Calculated properties

Calculations on Ti2GeN (space group R-3m) with vdW-DF3-opt1 yield a density of electronic states g(E) within roughly 0.2 eV on either side of the Fermi level of 0.629 states/eV per atom and an average Fermi velocity of 4.002 10⁵ m/s.

Calculations on rhombohedral ordered Si1.5Ge1.5N4 (space group R-3m, #166) with PET-MAD-S 1.6 (machine-learned potential) yield an enthalpy of formation of -0.55 eV per atom.

With MACE-MPA-0 (machine-learned potential), we obtain for tetragonal ordered Sc0.75In0.25N (space group P4/mmm, #123) (under uniaxial strain of +1% in the [001] direction) an average volume per atom of 12.0 A^3/atom.

With SCAN+rVV10, we obtain for orthorhombic Co1 Hf1 Ni1 Zr1 (space group Amm2, #38) (+2% biaxial strain in (001), no Poisson relaxation) a density of electronic states g(E) within roughly 0.2 eV on either side of the Fermi level of 0.824 states/eV per atom and an average Fermi velocity of 2.919 10⁵ m/s.

Calculations on tetragonal Ga1 Pt2 Sc3 (space group P4/mmm, #123) with r2SCAN+SOC yield an enthalpy of formation of -1.10 eV per atom.

With LC-ωPBE, we obtain for tetragonal Al3 As2 Li1 Se2 (space group P-4m2, #115) a calculated Eg^dir of 7.226 eV.

With MACE-MPA-0 (machine-learned potential), we obtain for orthorhombic La1 Pd1 Pt4 (space group Cmmm, #65) a lowest optical-branch frequency at the BZ center (negative for an imaginary mode) of 38.18 cm-1.

With PET-MAD-S 1.6 (machine-learned potential), we obtain for rhombohedral As2 Au3 H3 La3 Sb1 (space group R3, #146) an enthalpy of formation of -0.85 eV per atom.

Calculations on tetragonal Ag1 Ti1 Zr1 (space group I4mm, #107) (under uniaxial strain of -2% in the [100] direction) with r2SCAN+D3(BJ) yield a density of electronic states g(E) within roughly 0.2 eV on either side of the Fermi level of 0.694 states/eV per atom, an average Fermi velocity of 3.317 10⁵ m/s, a strain-induced change in total energy of 2.817 meV atom⁻¹ and a stress along the uniaxial loading direction (positive for tension) of -2.414 GPa.

With r²SCAN, we obtain for trigonal Al1 F6 Li1 Rb2 (space group P-3m1, #164) (remark: without LO-TO splitting) a maximum zone-center phonon frequency (no LO-TO splitting) of 708 cm-1.

In experiments on unstrained BeSe (F-43m), the band gap is 4.2 eV. Calculations on zinc-blende beryllium selenide (space group F-43m, #216) (+2.25% [001]/[110] shear strain) with r2SCAN-L yield a calculated electronic band gap of 2.94 eV.

Measurements on Te (P3121) find a volume of 33.99 Å³/atom (diffraction). Calculations on trigonal tellurium (Te) (space group P3_121, #152) with PBEsol yield an average volume per atom of 32.0 A^3/atom.

With PET-OMat-S (machine-learned potential), we obtain for rhombohedral Al1 Fe2 Ni2 (space group R-3m, #166) an incompressibility of 172 GPa.

With PBEsol, we obtain for In3Al2N5 (space group Imm2) an enthalpy of formation of -0.54 eV per atom.

With SCAN+rVV10, we obtain for triclinic selenium disulfide (SeS2) (space group P1, #1) an average volume per atom of 27.3 A^3/atom.

Calculations on monoclinic C1 Mo1 N1 Nb1 (space group P2_1/m, #11) with r2SCAN+D3(BJ)-ATM yield a calculated electronic band gap of 0.00 eV.

Calculations on tetragonal Ag2 Ga1 Rh1 (space group P4/mmm, #123) with PBEsol yield a density of electronic states g(E) within roughly 0.2 eV on either side of the Fermi level of 0.236 states/eV per atom, an average Fermi velocity of 6.449 10⁵ m/s, a Hill shear modulus of 59.40 GPa, a VRH Young's modulus of 158.3 GPa, an elastic modulus C11 of 213.9 GPa and an elastic modulus C12 of 159.6 GPa.

Calculations on orthorhombic ordered Ge0.25Sn0.625Si0.125 (space group Cmm2, #35) (under biaxial strain of +1.5% in the (001) plane) with GFN1-xTB (tight binding) (remark: doubtful: it relaxed to a cell whose proportions differ from the given one's by over 8%; without LO-TO splitting) yield a maximum zone-center phonon frequency (no LO-TO splitting) of 366 cm-1.

With HSE06, we obtain for monoclinic Cr3 Rb3 S5 Se1 (space group Cm, #8) a Γ-point frequency of the computational cell's topmost phonon branch of 338.4 cm-1, a highest spin moment of any atom of 3.067 Bohr magnetons and an enthalpy of mixing ΔH_mix from the R3m end members RbCrSe2 and RbCrS2 of 3.601 meV atom⁻¹.

With r²SCAN, we obtain for Sc2AlN3 (space group P-3m1) (-1% biaxial strain in the (0001) plane) a strain-induced change in total energy of 3.891 meV atom⁻¹ and a mean in-plane normal stress in the tension-positive convention of -5.731 GPa.

With HSE06, we obtain for HgSnBiAs (space group I212121) a calculated electronic band gap of 0.00 eV.

With r2SCANh+SOC, we obtain for monoclinic I4 In2 Sn1 (space group C2/m, #12) (under 0.5 GPa pressure) a calculated electronic band gap of 1.49 eV.

Calculations on triclinic ordered CaBr3.5Cl0.5 (space group P1, #1) with optB88-vdW yield an average volume per atom of 30.6 A^3/atom.

With HSE12, we obtain for LiIn2AsS2 (space group I-4m2) a calculated Eg^dir of 1.842 eV.